DFT results

With HSE, we obtain for a (11-20) slab of NaCrSe<sub>2</sub> in R3m (9.3 Å thick film) a net spin moment of 0.8 μB per atom.
Calculations on a (110) slab of Mg<sub>3</sub>ZrAu<sub>2</sub> in Pmc2<sub>1</sub> (4.0 Å thick film) with GGA-PBEsol yield a surface formation energy of 1.2 J/m2.
Calculations on the point defect Bi<sub>Sn</sub> (9-fold site) in Ba<sub>3</sub>In<sub>2</sub>Sn<sub>3</sub> in P2<sub>1</sub>/m (on 1 of 12 sublattice sites) with GGA-PBEsol yield a density of states within about 0.4 eV of the Fermi energy of 0.482 states/eV per atom.
With GGA-PBEsol, we obtain for the (101) surface of Ti5GaSb2 in I4/mcm (11.5 Å film) a density of states within about 0.2 eV of the Fermi energy of 1.130 states/eV per atom.
Calculations on CuAgZnSiS<sub>2</sub>Te<sub>2</sub> in C2 with HSE yield a density of 5.090 g/cc, a mean distance to the closest neighbouring atom of 2.359 Å, a unit-cell parameter a of 7.908 Å, a lattice parameter b of 11.66 Å, a lattice constant c of 5.659 Å and an angle β between the conventional lattice vectors a and c of 133.1 degrees.
Calculations on Zn<sub>2</sub>STe in I-42d with GGA-PBEsol yield a density of 5.193 g/cc, a mean distance to the closest neighbouring atom of 2.411 Å, a unit-cell parameter a of 5.715 Å, a lattice constant c of 11.37 Å and an average distance d<sub>avg</sub> from S to the 4 nearest atoms of 2.343 Å.
With r2SCAN+SOC, we obtain for YbZnSn in P6<sub>3</sub>mc a calculated E<sub>gap</sub> of 0.0 eV. Experimentally, YbZnSn (P63mc) has a band gap of 0 eV (metallic, no gap).
Calculations on the point defect In<sub>Al</sub> in AuAl in P-6m2 (8.33% In doping) with MS-B86bl yield a density of states within about 0.4 eV of the Fermi energy of 0.276 states/eV per atom.
With PBEsol+DMFT, we obtain for the point defect Zn<sub>Cu</sub> in delafossite cuprous ferrite in R-3m (25% Zn doping) a largest local d moment surviving at long times in the paramagnet of 4.747 μ_B and a largest instantaneous d-shell magnetic moment of 4.771 μ_B.
With HSEsol, we obtain for BaCu2Te2 in Pnma a calculated min. direct gap of 1.345 eV.
Calculations on a slab model of the (10-10) surface of CdSe (cadmium selenide) (roughly 11 angstroms thick) with MS2 yield an electron affinity of 4.4 eV.
With r²SCAN, we obtain for the neutral point defect V<sub>Cl</sub> (2-fold site) in K<sub>2</sub>NaMnCl<sub>6</sub> in I4/m (30-atom cell, chemical potentials of the pure elements) a formation enthalpy of 1.4 eV.